{"compound": "Ta2WMo", "space_group": "Fm-3m", "method": "PET-MAD-S 1.6 (machine-learned potential)", "remark": "without LO-TO splitting", "maximum zone-center phonon frequency (no LO-TO splitting) [cm-1]": 199}
{"compound": "AlB2-type ZrB2", "space_group": "P6/mmm", "system": "-1% biaxial strain in the (10-10) plane", "method": "r²SCAN", "remark": "without LO-TO splitting", "maximum zone-center phonon frequency (no LO-TO splitting) [cm-1]": 802}
{"compound": "InAu₂Sb", "space_group": "Pm", "system": "+1.5% uniaxial strain along [010]", "method": "MACE-MPA-0 (machine-learned potential)", "remark": "without LO-TO splitting", "maximum zone-center phonon frequency (no LO-TO splitting) [cm-1]": 124}
{"compound": "chalcopyrite AgTlSe₂", "system": "-0.75% biaxial strain in the (100) plane", "method": "GGA-PBEsol", "remark": "without LO-TO splitting", "maximum zone-center phonon frequency (no LO-TO splitting) [cm-1]": 178}
{"compound": "HfNbInC", "space_group": "P-3m1", "method": "GGA-PBEsol", "remark": "without LO-TO splitting", "maximum zone-center phonon frequency (no LO-TO splitting) [cm-1]": 632}
{"compound": "Al₂NP", "space_group": "Pmn2₁", "system": "-1% biaxial strain in the (001) plane", "method": "GGA-PBEsol", "remark": "without LO-TO splitting", "maximum zone-center phonon frequency (no LO-TO splitting) [cm-1]": 636}
{"compound": "ordered Mg₀.₂₅Cd₀.₇₅S", "space_group": "R3m", "method": "GGA-PBEsol", "remark": "without LO-TO splitting", "maximum zone-center phonon frequency (no LO-TO splitting) [cm-1]": 360}
{"compound": "HgMn₃S₂Te₂", "space_group": "R3m", "system": "on the lattice of HgZn3S2Te2", "method": "PET-OMat-S (machine-learned potential)", "remark": "without LO-TO splitting", "maximum zone-center phonon frequency (no LO-TO splitting) [cm-1]": 314}
{"compound": "ordered Hg₀.₅Cd₀.₅Se", "space_group": "P3m1", "method": "r²SCAN", "remark": "without LO-TO splitting", "maximum zone-center phonon frequency (no LO-TO splitting) [cm-1]": 185}
{"compound": "Mg₂Sc₂MoWO₈", "space_group": "C2/m", "system": "-0.75% uniaxial strain along [010]", "method": "GGA-PBEsol", "remark": "not the ground state; without LO-TO splitting", "maximum zone-center phonon frequency (no LO-TO splitting) [cm-1]": 663}
{"compound": "HgCdC₄N₄S₄", "space_group": "I-4", "system": "-1.5% uniaxial strain along [100]", "experimental value": "unstrained HgCdC4N4S4 (I-4): highest zone-centre phonon = 2120 cm⁻¹ (FTIR absorption)", "method": "r²SCAN", "remark": "without LO-TO splitting", "maximum zone-center phonon frequency (no LO-TO splitting) [cm-1]": 2203}
{"compound": "ordered SnS₁.₅Se₀.₅", "space_group": "Ima2", "method": "r²SCAN", "remark": "without LO-TO splitting", "maximum zone-center phonon frequency (no LO-TO splitting) [cm-1]": 313}
{"compound": "infinite-layer LaNiO₂", "system": "-3% biaxial strain in the (100) plane", "method": "WC", "remark": "without LO-TO splitting", "maximum zone-center phonon frequency (no LO-TO splitting) [cm-1]": 667}
{"compound": "Cu₅Ge", "space_group": "R32", "system": "+0.8% biaxial strain in the (0001) plane", "method": "r²SCAN", "remark": "without LO-TO splitting", "maximum zone-center phonon frequency (no LO-TO splitting) [cm-1]": 245}
{"compound": "Bi₃AsS₃Te₃", "space_group": "Pm", "system": "on the lattice of Bi3SbS3Te3", "method": "r2SCAN+D3(BJ)", "remark": "without LO-TO splitting", "maximum zone-center phonon frequency (no LO-TO splitting) [cm-1]": 230}
{"compound": "BeZnTe₂", "space_group": "Pmn2₁", "method": "r²SCAN", "remark": "without LO-TO splitting", "maximum zone-center phonon frequency (no LO-TO splitting) [cm-1]": 479}